Simulation summary

1. AlBN2 (P3m1, trigonal): DFT (PBEsol) a 2.850 angstrom, lattice parameter c 4.664 angstrom, ρ 3.330 g/cm³, average nearest-neighbor distance 1.641 angstrom, min. internuclear distance 1.518 angstrom
2. Ge3Si3N8 (C2, monoclinic), B_Si center (site 2 of 2), 1 in every 6 substituted: DFT (LDA) a 9.228 angstrom, unit-cell parameter b 6.522 angstrom, lattice parameter c 6.498 angstrom, average of the 4 shortest interatomic distances from the doping site 1.602 angstrom, ΔV/V (per-atom volumes) -2.491 %
3. WO3 (P4/nmm), Ta substituting for W, under -1% of biaxial strain in the (001) plane, 1 in 8: DFT (PBEsol) a 5.284 angstrom, lattice parameter c 3.967 angstrom, average of the 5 shortest interatomic distances from the doping site 1.916 angstrom, ΔV/V (per-atom volumes) 0.254 %
4. Si2CGe (P3m1, trigonal), P_C center, 1 in every 9 substituted: DFT (PBEsol) a 3.489 angstrom, lattice parameter c 5.945 angstrom, average of the 4 shortest interatomic distances from the doping site 2.368 angstrom, ΔV/V (per-atom volumes) 3.819 %
5. VSnSSe3 (Cm, monoclinic): PBE+D3(BJ) a 12.97 angstrom, unit-cell parameter b 3.518 angstrom, lattice parameter c 6.563 angstrom, ρ 5.574 g/cm³, average nearest-neighbor distance 2.460 angstrom, conventional unit-cell parameter β 119.2 °
6. C, N_C center in a sheet, 1 in every 32 substituted: DFT (PBEsol) a 2.454 angstrom, separation of the outermost nuclei along the surface normal 0.000 angstrom, average of the 3 shortest interatomic distances from the doping site 1.406 angstrom, areal strain based on area per atom -0.411 %
7. Hf3CoPd2Ge3 (Amm2, orthorhombic): DFT (PBE) a 3.863 angstrom, unit-cell parameter b 11.78 angstrom, lattice parameter c 6.539 angstrom, ρ 11.44 g/cm³, average nearest-neighbor distance 2.565 angstrom, min. internuclear distance 2.434 angstrom
8. Sc2GeHfO7 (Cm): DFT (r2SCAN) a 6.602 angstrom, unit-cell parameter b 8.788 angstrom, lattice parameter c 5.233 angstrom, ρ 5.060 g/cm³, average nearest-neighbor distance 1.876 angstrom, conventional unit-cell parameter β 101.6 °
9. MnAl2O4 (I41/amd, tetragonal): DFT (PBE) a 5.841 angstrom, lattice parameter c 8.259 angstrom
10. ε-CoSi, Mn_Co center, 1 in every 16 substituted: DFT (PBE) a 4.438 angstrom, average of the 13 shortest interatomic distances from the doping site 2.545 angstrom, ΔV/V (per-atom volumes) 0.534 %
11. In4Ga3P6As (Cm), Se substituting for P (site 5 of 6), 1 in 12: DFT (r2SCAN) a 17.75 angstrom, unit-cell parameter b 4.120 angstrom, lattice parameter c 9.962 angstrom, average of the 4 shortest interatomic distances from the doping site 2.653 angstrom, ΔV/V (per-atom volumes) 1.966 %
12. rock-salt SnP (Fm-3m), Ge substituting for P, 1 in 16: DFT (PBEsol) a 5.520 angstrom, average of the 6 shortest interatomic distances from the doping site 2.790 angstrom, ΔV/V (per-atom volumes) 0.432 %
13. low-cristobalite GaPO4: DFT (PBEsol) a 7.004 angstrom, unit-cell parameter b 7.029 angstrom, lattice parameter c 6.954 angstrom, ρ 3.195 g/cm³, average nearest-neighbor distance 1.589 angstrom, average nearest-neighbor distance around Ga (CN = 4) 1.827 angstrom; vs expt.: a = 6.988, b = 6.962, c = 6.877 Å (powder, diffraction, on the paper's own axes), density 3.26 g/cm³ (orthorhombic (pseudotetragonal), metastable modification, X-ray density)
14. MgCd3Zn2Te6 (P3m1, trigonal): DFT (PBEsol) a 4.470 angstrom, lattice parameter c 22.17 angstrom
15. VF3 (R-3c): DFT (PBE) a 5.264 angstrom, lattice parameter c 13.56 angstrom; vs expt.: a = 5.17, c = 13.4 Å (VF3 type)
16. Ti4Si3Ge (Fmmm, orthorhombic), Sc_Ti center (site 2 of 2), 1 in every 16 substituted: DFT (r2SCAN) a 7.344 angstrom, unit-cell parameter b 7.596 angstrom, lattice parameter c 8.592 angstrom, average of the 12 shortest interatomic distances from the doping site 2.836 angstrom, ΔV/V (per-atom volumes) 1.244 %
17. Ca3PCl3 (Pm-3m), Se substituting for P, 1 in 4: DFT (PBEsol) a 5.624 angstrom, average of the 6 shortest interatomic distances from the doping site 2.890 angstrom, ΔV/V (per-atom volumes) -0.079 %
18. TaNbN (P31m, trigonal): DFT (r2SCAN) a 5.301 angstrom, lattice parameter c 4.955 angstrom
19. In2Ga2AlAs5 (Cm, monoclinic), Zn_In center (site 1 of 2), 1 in every 6 substituted: DFT (PBEsol) a 7.092 angstrom, unit-cell parameter b 4.100 angstrom, lattice parameter c 16.93 angstrom, average of the 4 shortest interatomic distances from the doping site 2.418 angstrom, ΔV/V (per-atom volumes) -2.055 %
20. stannite-type Cu2ZnSnSe4: DFT (PBEsol) a 5.672 angstrom, lattice parameter c 11.31 angstrom; vs expt.: a = 5.692 Å (polycrystal, powder X-ray diffraction)
21. Ti2CN (P-3m1, trigonal): DFT (PBE) a 2.990 angstrom, lattice parameter c 5.140 angstrom, ρ 5.080 g/cm³, average nearest-neighbor distance 2.147 angstrom, min. internuclear distance 2.141 angstrom
22. Fe6PtPd (P4/mmm, tetragonal), Ru_Fe center (next to 8 Fe and 4 Pt), Ru doping level: 16.7%: DFT (PBEsol) a 3.717 angstrom, lattice parameter c 7.187 angstrom, average of the 12 shortest interatomic distances from the doping site 2.602 angstrom, ΔV/V (per-atom volumes) 0.302 %
23. Ag2PbO2 (C2/c), Mg substituting for Ag (6-fold site), 12.5% Mg: DFT (PBE) a 8.816 angstrom, unit-cell parameter b 9.193 angstrom, lattice parameter c 6.247 angstrom, average of the 2 shortest interatomic distances from the doping site 1.925 angstrom, ΔV/V (per-atom volumes) -0.137 %
24. BaSrTi2O6 (Cm, monoclinic), La_Sr center, 1 in every 4 substituted: DFT (PBEsol) a 5.562 angstrom, unit-cell parameter b 5.562 angstrom, lattice parameter c 7.857 angstrom, average of the 12 shortest interatomic distances from the doping site 2.707 angstrom, ΔV/V (per-atom volumes) -0.638 %
25. CuGaS2 (Cm, monoclinic), (10-10) biaxial strain, ε∥ = -1%: DFT (PBE) a 6.645 angstrom, unit-cell parameter b 3.762 angstrom, lattice parameter c 6.166 angstrom
26. InGa4Al3As8 (Pm, monoclinic): DFT (PBEsol) a 6.998 angstrom, unit-cell parameter b 4.043 angstrom, lattice parameter c 13.42 angstrom, ρ 4.769 g/cm³, average nearest-neighbor distance 2.458 angstrom, conventional unit-cell parameter β 100.1 °
27. Co, (0001)-oriented film, approximately 14 Å thick: DFT (PBE) a 2.493 angstrom, average nearest-neighbor distance 2.444 angstrom, separation of the outermost nuclei along the surface normal 12.00 angstrom
28. Sn2PbTe3 (C2/m): DFT (r2SCAN) a 7.864 angstrom, unit-cell parameter b 4.543 angstrom, lattice parameter c 11.14 angstrom, ρ 6.903 g/cm³, average nearest-neighbor distance 3.201 angstrom, average nearest-neighbor distance around Pb (CN = 6) 3.259 angstrom
29. VO2, (100)-oriented film, approximately 9 Å thick: DFT (PBE) a 2.840 angstrom, unit-cell parameter b 4.579 angstrom, average nearest-neighbor distance 1.846 angstrom, separation of the outermost nuclei along the surface normal 8.900 angstrom
30. CdZn4S3Se2 (Cm): DFT (LDA) a 6.725 angstrom, unit-cell parameter b 3.884 angstrom, lattice parameter c 16.16 angstrom
31. PtNiGe (I-4m2): DFT (PBE) a 3.869 angstrom, lattice parameter c 6.206 angstrom, ρ 11.67 g/cm³, average nearest-neighbor distance 2.480 angstrom, min. internuclear distance 2.480 angstrom
32. La3Si2 (P4/mbm, tetragonal), As_Si center, 1 in every 12 substituted: DFT (PBEsol) a 7.840 angstrom, lattice parameter c 4.351 angstrom, mean distance between the dopant and the closest atom 2.667 angstrom, ΔV/V (per-atom volumes) -0.123 %